{"compound": "BiCo2O6", "space_group": "P-31m, No. 162", "method": "r2SCAN+DMFT at 600 K", "remark": "with mostly assumed scattering", "paramagnetic-state electron thermal conductivity at 600 K from dynamical mean-field theory [W m⁻¹ K⁻¹]": 8.0}
{"compound": "cubic Laves phase LuCo2", "space_group": "Fd-3m, No. 227", "method": "r2SCAN+DMFT at 600 K with a fixed double counting, paramagnetic, with an assumed rate for phonons", "remark": "with mostly assumed scattering", "ρ_DMFT(600 K) [μΩ·cm]": 80, "S(600 K) from paramagnetic DMFT [μV K⁻¹]": -32}
{"compound": "YZr4N6 (131) surface", "space_group": "C2/m, No. 12", "method": "DFT (r2SCAN)", "workfunction [eV]": 2.53}
{"compound": "LaN2 (111) surface", "space_group": "C2/c, No. 15", "method": "DFT (r2SCAN)", "workfunction [eV]": 2.56}
{"compound": "GaAlSb2", "space_group": "P-4m2, No. 115", "system": "temperature: 300", "method": "r2SCAN+rVV10", "lattice contribution to the c-axis thermal conductivity at 300 K from Boltzmann transport theory at the r2SCAN level [W m⁻¹ K⁻¹]": 38.98}
{"compound": "Sc3Te2Se2", "space_group": "C2/m, No. 12", "method": "DFT (r2SCAN)", "calculated density [g cm⁻³]": 4.98, "E_hull (compound itself excluded from the hull) [meV per atom]": 24, "DOS(E_F) [per eV per atom]": 0.42}
{"compound": "CuCd2AlSe2S2", "space_group": "Cm, No. 8", "method": "r2SCAN+rVV10", "enthalpy of formation [eV/atom]": -0.73}
{"compound": "In4SnSe8", "space_group": "R3m", "method": "r2SCAN+rVV10", "enthalpy of formation [eV/atom]": -0.61}
{"compound": "AgHgSeF", "space_group": "Pmma, No. 51", "method": "MPB, on r2SCAN with the gap of HSE06", "minimum waveguide pitch (two guides, λ = 1550 nm) [nm]": 1533}
{"compound": "nitrosyl fluoride (NOF)", "space_group": "P2_12_12_1, No. 19", "method": "hybrid DFT (HSE06)", "theoretical minimum direct band gap [eV]": 5.13}
{"compound": "Al2GeS", "space_group": "I-42d, No. 122", "method": "AMSET without the carriers' screening of phonons (r2SCAN's bands fitted to HSE06's, with spin-orbit coupling)", "hole mobility at 600 K (AMSET) [cm²/(V s)]": 20, "AMSET-calculated p-type power factor maximized over carrier concentration at 600 K [μW/(cm K²)]": 35.2, "S (AMSET, p = 10¹⁹ cm⁻³, T = 600 K) [μV K⁻¹]": 517, "maximum p-type thermoelectric figure of merit at 600 K (assumed κ_L)": 1.11, "AMSET hole mobility along the second-best axis at 600 K [cm²/(V s)]": 19, "1/τ_POP (holes, pure crystal, 600 K) [per ps]": 72.8}
{"compound": "Lu3PtAl3Ge2", "space_group": "P-62m, No. 189", "method": "DFT (r2SCAN)", "bulk modulus K [GPa]": 106}
{"compound": "Cu2In2TeS3", "space_group": "C2", "method": "r2SCAN+rVV10", "bulk modulus K [GPa]": 69}
{"compound": "AsTeS2", "space_group": "P1", "method": "r2SCAN+rVV10", "theoretical VBM–CBM gap [eV]": 1.04}
{"compound": "Mg4Se3S (110) surface", "space_group": "P-43m, No. 215", "method": "r2SCAN+rVV10", "surface energy [J m⁻²]": 0.66}
{"compound": "BaRh2", "space_group": "Fd-3m", "system": "(311) surface", "method": "DFT (r2SCAN)", "workfunction [eV]": 2.68}
{"compound": "RbY(SeO4)2", "space_group": "P-3m1", "method": "hybrid DFT (HSE06)", "theoretical VBM–CBM gap [eV]": 6.10}
{"compound": "Sn5Te6", "space_group": "R-3m", "method": "Boltzmann equation in r2SCAN+rVV10", "remark": "without scattering by electrons; metallic, and in good metals electrons carry most of the heat; the lattice part leaves out scattering by electrons, so may be too high", "κ_e at 300 K (Wiedemann–Franz, r2SCAN) [W m⁻¹ K⁻¹]": 6.70, "direction-averaged lattice contribution to the thermal conductivity at 300 K from Boltzmann transport theory at the r2SCAN level [W m⁻¹ K⁻¹]": 1.63}
{"compound": "indium monoselenide (InSe)", "space_group": "P6_3mc, No. 186", "system": "temperature: 300", "method": "r2SCAN+rVV10", "phonon thermal conductivity κ_ph in the direction where it is highest, from the Boltzmann equation with r2SCAN at 300 K [W m⁻¹ K⁻¹]": 11.28, "average LTC at 300 K excluding isotope scattering, from r2SCAN Boltzmann transport calculations [W m⁻¹ K⁻¹]": 8.04, "fractional four-phonon contribution to the inverse lifetime of heat-carrying phonons at 300 K from Boltzmann transport theory at the r2SCAN level [%]": 16.3, "phonon MFP at 50% of cumulative κ_L at 300 K from the Boltzmann transport equation with r2SCAN [nm]": 81.2, "κ_ph,a (300 K, r2SCAN BTE) [W m⁻¹ K⁻¹]": 11.28, "κ_ph(300 K) parallel to b from the Peierls–Boltzmann equation at the r²SCAN level [W m⁻¹ K⁻¹]": 11.28, "measured": "InSe (R3m): thermal conductivity 8.5 W/(m K) (in the basal plane, 295 K, beam-offset time-domain thermoreflectance)"}
{"compound": "FeCo3Ni3", "space_group": "R3, No. 146", "system": "double counting: fixed, bands: r2scan, kelvin: 600, wavelength: 5000", "method": "r2SCAN+DMFT at 600 K with a fixed double counting", "energy gap of the paramagnetic phase in the DMFT optical-response calculation [eV]": 0.0, "reflectivity at 5000 nm (DMFT) [%]": 90, "α(5000 nm) from DMFT [per μm]": 45.9, "optical spectral weight ratio SW_DMFT/SW_band (0.5 eV cutoff) [%]": 72, "α_sol (flat surface, DMFT) [%]": 26.4, "DMFT-calculated visible light transmission (VLT) through a 10 nm metal layer [%]": 23}
{"compound": "SrSn3S4", "space_group": "Pm, No. 6", "method": "DFT (r2SCAN)", "elastic shear modulus [GPa]": 22, "E [GPa]": 55}
{"compound": "Mg4Ag3", "space_group": "I4/mmm, No. 139", "method": "DFT (r2SCAN)", "mean atomic volume [Å³/atom]": 18.5}
{"compound": "Sc6ZnTe2", "space_group": "P-62m, No. 189", "method": "r2SCAN, with independent particles", "film extinction coefficient at 365 nm": 1.85, "365 nm refractive index (RI) of the film": 2.16}
{"compound": "BiSb3Te6", "space_group": "R3m, No. 160", "method": "Meep, on r2SCAN with the gap of HSE06", "wire-grid polarizer extinction ratio at 193 nm [dB]": 12.2, "transmission of the wire grid at 193 nm [%]": 24}
{"compound": "Sc3InS6", "space_group": "R3", "method": "r2SCAN+rVV10", "elastic shear modulus [GPa]": 35, "E [GPa]": 92}
{"compound": "Ni3Hg2S2", "space_group": "R-3m, No. 166", "method": "DFT (r2SCAN)", "elastic shear modulus [GPa]": 30, "E [GPa]": 79}
{"compound": "Cd2Co3O8", "space_group": "C2/m", "method": "r2SCAN with the gap of HSE06, with independent particles", "film extinction coefficient at 193 nm": 1.64, "193 nm refractive index (RI) of the film": 1.91}
{"compound": "Ti2Mn3Ge", "space_group": "P6_3/mmc, No. 194", "method": "DFT (r2SCAN)", "average 400–700 nm optical absorption per particle volume for a small spherical nanoparticle in water [μm² per μm³]": 12.4}
{"compound": "IrBi3", "space_group": "Im-3, No. 204", "method": "DFT (r2SCAN)", "mean atomic volume [Å³/atom]": 28.8}
{"compound": "CaCu5-type YFe5", "space_group": "P6/mmm, No. 191", "method": "DFT (r2SCAN)", "magnetic moment [μB/atom]": 2.02}
{"compound": "Bi3AsTe6", "space_group": "R3m, No. 160", "method": "DFT (r2SCAN)", "theoretical E_P at the smallest direct gap [eV]": 0.33}
{"compound": "SrNiSn2 (131) surface", "space_group": "Cmcm, No. 63", "system": "spin polarisation off", "method": "r2SCAN+rVV10", "surface energy [J m⁻²]": 0.93}